| crystal | symmetry | experiment | functional | volume [Å³/atom] |
|---|---|---|---|---|
| Ga2AlAs3 | Imm2 | - | r2SCAN | 23 |
| B4PN3 | Cm | - | GFN1-xTB (tight binding) | 7 |
| delta-WN | P-6m2 | volume 10.23 Å³/atom (diffraction) | PET-MAD-S 1.6 (machine-learned potential) | 10 |
| WSiC<sub>2</sub> | P3m1 | - | PET-OMAD-S (machine-learned potential) | 12 |
| Nb3V3As2 | R32 | - | r2SCAN | 15 |
| chalcopyrite MgSiAs<sub>2</sub> | - | - | PBEsol | 23 |
| GeAsSe | Pnna | volume 24.94 Å³/atom (diffraction) | PET-OMat-S+D3(BJ) (machine-learned potential) | 25 |
| low cristobalite (SiO<sub>2</sub>) | - | volume 14.11 Å³/atom (10 K, diffraction) | LDA | 14 |
| L10 TiGa | P4/mmm | - | PET-MAD-S 1.6 (machine-learned potential) | 15 |
| SrCu2O3 | Cmmm | - | PBE | 14 |
| wurtzite ZnTe | - | volume 27.59 Å³/atom (diffraction) | PBE | 29 |
| roquesite (InCuS<sub>2</sub>) | - | volume 21.22 Å³/atom (diffraction) | MACE-MPA-0+D3(BJ) (machine-learned potential) | 21 |
| scheelite-type MoSrO<sub>4</sub> | - | volume 14.59 Å³/atom (diffraction) | PBE | 15 |
| PdCoFe<sub>2</sub> | P4/mmm | - | PBE | 13 |
| 3R-MoS<sub>2</sub> | - | volume 17.73 Å³/atom (diffraction) | r2SCAN+D3(BJ) | 18 |
| ordered In<sub>0.5</sub>Ga<sub>0.5</sub>P<sub>0.5</sub>As<sub>0.5</sub> | Pmn2<sub>1</sub> | - | PBEsol | 24 |